DFT results

According to PBE, Hf3Ta2NbC6 (space group C2/m) (-1% biaxial strain in the (001) plane) has a V/N of 11.7 Å³ per atom.
According to PBE, Sn2Si2Ge3C (space group Cm) has a V/N of 22.1 Å³ per atom.
According to PET-MAD-S 1.6 (machine-learned potential), ScBi2TiO6 (space group R3) (-4.5% biaxial strain in the (0001) plane) has a V/N of 12.4 Å³ per atom.
At the PBE+D3 level, SrPb (space group Cmcm) (-1% uniaxial strain along [100]) shows a V/N of 36.6 Å³ per atom. As measured, unstrained SrPb (Cmcm) has a volume of 35.66 Å³/atom (diffraction).
At the PBE level, SnSiC2 (space group I-42d) shows a V/N of 13.1 Å³ per atom.
According to PET-MAD-S 1.6 (machine-learned potential), In2PSb (space group R3m) has a V/N of 30.1 Å³ per atom.
According to PET-OMAD-S (machine-learned potential), AsPS4 (space group I-4) has a V/N of 23.2 Å³ per atom.
According to PBEsol, HfZrNb2N4 (space group P2/m) has a V/N of 11.0 Å³ per atom.
According to r²SCAN, α-Ti (space group P63/mmc) has a V/N of 17.4 Å³ per atom. Measurements on Ti (P63/mmc) find a volume of 17.66 Å³/atom (diffraction).
At the rigid-ion Morse (force field) level, Zr2GeSiO8 (space group Imm2) shows a V/N of 11.0 Å³ per atom.
According to PBEsol, TiSiC2 (space group P63mc) (at 8 GPa) has a V/N of 11.2 Å³ per atom.
According to r2SCAN+D3(BJ), beta-tetrabromosilane has a V/N of 33.4 Å³ per atom. Experiment gives SiBr4 (P21/c) a volume of 33.91 Å³/atom (147 K, diffraction).
At the PBE level, TiNbN2 (space group P4/mmm) shows a V/N of 10.4 Å³ per atom.
According to SevenNet-l3i5 (machine-learned potential), Sn3Sb4 (space group P63/m) (at 3 GPa) has a V/N of 26.2 Å³ per atom.
At the PET-OMat-S (machine-learned potential) level, WCrCN (space group I-4m2) shows a V/N of 9.7 Å³ per atom.
According to MACE-MPA-0 (machine-learned potential), In6NP2As3 (space group P3m1) has a V/N of 26.2 Å³ per atom.
At the r²SCAN level, cadmium metastannate (space group R32) shows a V/N of 12.9 Å³ per atom.
According to PBEsol, Cd3MgTe2Se2 (space group Pm) has a V/N of 30.9 Å³ per atom.
According to PBE+U, Ba2NiAs2O8 (space group C2/m) has a V/N of 17.9 Å³ per atom.
According to r²SCAN, LiMnF3 (space group R-3) (-0.5% biaxial strain in the (11-20) plane) has a V/N of 10.9 Å³ per atom.
According to PET-OMAD-S (machine-learned potential), aluminium phosphate (space group P6_3mc) (+1.2% biaxial strain in the (0001) plane) has a V/N of 18.0 Å³ per atom. Measurements on unstrained AlPO4 (P3121) find a volume of 12.89 Å³/atom (diffraction).
At the SevenNet-0 (machine-learned potential) level, Fe2NiNO (space group I4mm) (-2.4% biaxial strain in the (100) plane) shows a V/N of 9.4 Å³ per atom.
According to LDA+U, Zn4S3Se (space group P3m1) has a V/N of 19.4 Å³ per atom.
At the GFN1-xTB (tight binding) level, Ga5P2As2Sb (space group Cm) (+2% biaxial strain in the (001) plane) shows a V/N of 24.8 Å³ per atom.
According to WC, antiperovskite Lu3InN has a V/N of 19.8 Å³ per atom. As measured, it has a volume of 20.39 Å³/atom (diffraction).
According to SevenNet-l3i5 (machine-learned potential), Mn6AuGaC2 (space group P4/mmm) has a V/N of 12.0 Å³ per atom.
At the r2SCAN+D3(BJ) level, PbSiAs2 (space group R3m) shows a V/N of 28.9 Å³ per atom.
At the PBEsol level, Cs2Tl2Br3Cl3 (space group Fmm2) (+1.6% uniaxial strain along [010]) shows a V/N of 36.3 Å³ per atom.
At the PBEsol level, Ti3AlGe (space group Pm-3m) shows a V/N of 19.8 Å³ per atom.
At the PBE+D3(BJ) level, 2H-tin(IV) sulfide shows a V/N of 22.5 Å³ per atom.
According to PBEsol, AuCo4In3 (space group P-6m2) (at 5 GPa) has a V/N of 15.5 Å³ per atom.
According to r2SCAN+D3(BJ), LaBiAl2O6 (space group P4_2/mcm) has a V/N of 10.7 Å³ per atom.